DFT results

CHGNet 0.3.0 (machine-learned potential) gives Sr$_{2}$La$_{2}$ZnW$_{2}$O$_{12}$ [R$\bar{3}$] a shear modulus (VRH average) of 36.82 GPa, an aggregate Young's modulus Y (VRH) of 96.68 GPa, an elastic modulus C$_{11}$ of 156.2 GPa, an elastic modulus C$_{12}$ of 81.26 GPa, an elastic modulus C$_{13}$ of 50.95 GPa and an elastic modulus C$_{33}$ of 115.0 GPa.
HSE06+D3(BJ) gives a two-dimensional structure of ordered GaTe$_{0.25}$Se$_{0.25}$S$_{0.5}$ a computed bandgap of 2.4 eV.
r2SCAN0 predicts that AuGaSe$_{2}$ [P$\bar{4}$m2] (at the lattice parameters of AgGaSe$_{2}$) has a computed E$_{g}$^dir of 0.823 eV.
r²SCAN predicts that Cr$_{4}$IrCoSi$_{2}$ [P$\bar{4}$m2] (remark: doubtful) has a bulk elastic modulus of 187 GPa.
GFN1-xTB (tight binding) gives In$_{3}$AlNAs$_{3}$ [P3m1] ((0001) biaxial strain, ε = -1.2%) a strain energy of 1.987 meV/atom and a mean biaxial stress (tension positive) of -1.137 GPa.
SCAN predicts that In$_{4}$Hf$_{2}$SiO$_{12}$ [P1] (remark: doubtful: it includes the strain energy of another functional's geometry) has a formation energy of -2.6 eV per atom.
GGA-PBEsol predicts that ordered Zr$_{0.5}$Ti$_{0.5}$WC$_{2}$ [C2/m] ((001) biaxial strain, ε = +1.6%) has a computed bandgap of 0.0 eV.
HSE06+D3(BJ) gives As$_{4}$Se$_{2}$S$_{3}$ [C2/c] a computed bandgap of 1.4 eV.
rev-vdW-DF2 gives RhSeSO$_{8}$ [Cm] a cell parameter a of 9.010 Å, a b lattice parameter of 7.213 Å, a cell length c of 4.698 Å, a mass per unit volume of 3.768 g cm⁻³, an average nearest-neighbour interatomic distance of 1.626 Å and an interaxial angle β in the conventional cell of 99.22 deg.
HSE12 predicts that PdAgCu3 [C2/c] has a computed bandgap of 0.0 eV.
HSE06 gives ordered ZnSiP$_{0.5}$SbAs$_{0.5}$ [P1] (ordered, space group P1, 50% unlike pairs) a mean atomic volume of 24 Å³/atom.
GGA-PBEsol gives Ti3Rh4Ni [P4/mmm] a mean atomic volume of 14 Å³/atom.
SevenNet-0+D3(BJ) (machine-learned potential) gives Cs$_{2}$ReF$_{6}$ [P$\bar{3}$m1] an elastic modulus C$_{44}$ of 9.50 GPa, a polycrystalline Poisson's ratio ν (Hill average) of 0.319, a longitudinal wave velocity of the polycrystalline aggregate of 2.614 km s⁻¹, a speed of sound (shear waves, polycrystal) of 1.348 km s⁻¹ and a Debye temperature derived from elastic moduli of 168.2 K.
GGA-PBEsol gives CrB-type YGe a formation energy of -1.0 eV per atom.
revPBE0 predicts that SrH$_{2}$S$_{2}$ [P$\bar{3}$m1] has a computed bandgap of 5.4 eV.
TM gives NpAlGa [P6/mmm] (+3.6% biaxial strain in (0001), no Poisson relaxation) (remark: doubtful) a net magnetic moment μ of 0.0 μB per atom.
r2SCAN+rVV10 gives PbGe3Se6 [Pm] (+2.25% shear strain between [100] and [010]) (remark: doubtful) a strain energy of 1.015 meV/atom.
GGA-PBEsol predicts that CoPd$_{4}$ [I4/mmm] (spiral magnetic structure, 120° turn angle) has a computed bandgap of 0.0 eV.
MACE-MPA-0 (machine-learned potential) predicts that NbZr$_{3}$SnO$_{10}$ [R3m] has an elastic modulus C$_{44}$ of 112.5 GPa, a polycrystalline Poisson's ratio ν (Hill average) of 0.312, a longitudinal wave velocity of the polycrystalline aggregate of 6.585 km s⁻¹, a speed of sound (shear waves, polycrystal) of 3.444 km s⁻¹ and a Debye temperature derived from elastic moduli of 507.2 K.
HSE06+D3 gives C$_{10}$H$_{4}$Cl$_{2}$N$_{2}$S [P$\bar{1}$] (3 GPa) a computed E$_{g}$^dir of 2.019 eV.
GGA-PBEsol predicts that La2Al2Ge [Cmcm] has a mean atomic volume of 25 Å³/atom.
When As2S3 (monoclinic alpha (orpiment), P21/c) is measured, a = 4.263, b = 9.606, c = 12.184 Å (300 K, P21/c setting, synchrotron powder XRD, on the paper's own axes). When unstrained As2S3 (orpiment, P21/c) is measured, the density is 3.49 g/cm³ (specific gravity). r2SCAN+D3(BJ) gives orpiment (As$_{2}$S$_{3}$) (-2.4% [001] uniaxial strain) a cell parameter a of 4.339 Å, a b lattice parameter of 9.675 Å, a cell length c of 11.88 Å, a mass per unit volume of 3.478 g cm⁻³, an average nearest-neighbour interatomic distance of 2.260 Å and a minimum distance from S to its nearest neighbors of 2.250 Å.
r²SCAN predicts that Au$_{5}$Sn$_{4}$Bi [P3m1] has a mean atomic volume of 25 Å³/atom.
GGA-PBEsol gives Sc$_{2}$In$_{2}$P$_{3}$F$_{3}$ [C2] (+1.5% [010] uniaxial strain) a direction-averaged hole mass m$_{h}$ (harmonic mean) of 1.199 m_0, a strain energy of 0.448 meV/atom and a σ$_{uniaxial}$ (tensile > 0) of 0.547 GPa.